- zinc-blende indium(III) nitride, at a pressure of 5 GPa: GFN1-xTB (tight binding) (remark: without LO-TO splitting) top optical phonon 453 cm⁻¹ [expt.: InN (F-43m): highest zone-centre phonon 457 cm⁻¹ (film, Raman scattering)]
- yttrium scandium oxide (YScO4) (Cm), +2% biaxial strain in (010), no Poisson relaxation: DFT-r2SCAN (remark: without LO-TO splitting) top optical phonon 896 cm⁻¹
- rubidium yttrium sulfide (RbYS2) (P63/mmc): DFT-r2SCAN (remark: without LO-TO splitting) top optical phonon 313 cm⁻¹
- ZrCoNiSi2 (I-4m2), +1% uniaxial strain along [001]: DFT-r2SCAN (remark: without LO-TO splitting) top optical phonon 486 cm⁻¹
- ordered Ge0.25Si0.75 (I-42d): DFT-PBEsol (remark: without LO-TO splitting) top optical phonon 492 cm⁻¹ [expt.: Ge0.25Si0.75 (diamond-type random alloy, Fd-3m): highest zone-centre phonon 502 cm⁻¹ (film, 300 K, Raman scattering)]
- HfRuRhGa intermetallic (F-43m), (001)-plane biaxial strain: +3%: PET-OMat-S (machine-learned potential) (remark: without LO-TO splitting) top optical phonon 205 cm⁻¹
- FeTaCSe2 (P3m1): r2SCAN+D3(BJ) (remark: without LO-TO splitting) top optical phonon 634 cm⁻¹
- SnB2TiSe6 (R-3): SevenNet-l3i5 (machine-learned potential) (remark: without LO-TO splitting) top optical phonon 701 cm⁻¹
- 1T-hafnium disulphide (P-3m1): r2SCAN+D3(BJ) (remark: without LO-TO splitting) top optical phonon 336 cm⁻¹ [expt.: highest zone-centre phonon 336 cm⁻¹ (single crystal, Raman scattering)]
- lanthanum scandium rhodium silicide (LaScRhSi2) (I-4m2): PET-MAD-S 1.6 (machine-learned potential) (remark: without LO-TO splitting) top optical phonon 332 cm⁻¹
- Cd3Be3S2Se4 (P3m1): PET-OMat-S (machine-learned potential) (remark: without LO-TO splitting) top optical phonon 581 cm⁻¹
- Heusler Co2FeSi, (001)-plane biaxial strain: +0.75%: DFT-HSE06 (remark: without LO-TO splitting) top optical phonon 320 cm⁻¹
- TiIrRhPt intermetallic (Pmmm), -1.5% uniaxial strain parallel to [100]: DFT-PBEsol (remark: without LO-TO splitting) top optical phonon 227 cm⁻¹
- Heusler LiIrGa2: DFT-PBEsol (remark: without LO-TO splitting) top optical phonon 384 cm⁻¹
- ordered BiSBr0.5I0.5 (Pmm2), lattice parameters set to Lu2S2BrI values: HSE06+D3 (remark: without LO-TO splitting) top optical phonon 277 cm⁻¹
- niobium germanide (Nb7Ge) (Pm-3): PET-OMat-S (machine-learned potential) (remark: without LO-TO splitting) top optical phonon 265 cm⁻¹